wurtzite BP (space group P63mc)
functional: r2SCAN meta-GGA
hole mass (harmonic mean over directions): 0.342 m_e
shear modulus (Hill average): 175.9 GPa
Young's modulus (Hill average): 392.7 GPa
elastic constant C11: 430.5 GPa
elastic constant C12: 57.00 GPa
lab value: BP (F-43m): shear modulus = 157 GPa (polycrystal, derived from nanoindentation modulus and X-ray bulk modulus), Young's modulus = 324 GPa

Li8BaSrB4O12 (space group Cmmm)
functional: DFT (PBEsol)
hole mass (harmonic mean over directions): 2.334 m_e

ilmenite-type MgGeO3 (space group R-3), at 2.5 GPa
functional: GLLB-SC
hole mass (harmonic mean over directions): 2.299 m_e

Ge3Si3N8 (space group C2), -2.4% uniaxial strain along [001]
functional: DFT (PBE)
remark: doubtful
hole mass (harmonic mean over directions): 1.349 m_e

Nb2S5 (space group Pbam)
functional: DFT-LDA
remark: doubtful: the gap is so narrow that the bands may be inverted
hole mass (harmonic mean over directions): 0.592 m_e

BaCaTi2O6 (space group P4mm), +1% uniaxial strain along [110]
functional: DFT (PBE)
remark: doubtful
hole mass (harmonic mean over directions): 1.661 m_e

ZrSSe, 2D sheet, +1.6% biaxial strain in its plane
functional: GLLB-SC
hole mass (harmonic mean over directions): 0.266 m_e

GeSi2O6 (space group C222), on the lattice of SnSi2O6
functional: DFT (PBE)
remark: doubtful
hole mass (harmonic mean over directions): 3.112 m_e

SnGeSTe (space group R3m), +3.38% shear strain between [1-100] and [0001]
functional: rev-vdW-DF2
remark: doubtful: the gap is so narrow that the bands may be inverted
hole mass (harmonic mean over directions): 0.100 m_e

GaAl2BN4 (space group Cm)
functional: r2SCAN+rVV10
remark: doubtful
hole mass (harmonic mean over directions): 0.808 m_e

Sr2PtSO6 (space group I4/m)
functional: DFT (PBEsol)
hole mass (harmonic mean over directions): 1.739 m_e

In2AlP3 (space group I-4m2)
functional: PBEsol+D3
hole mass (harmonic mean over directions): 0.188 m_e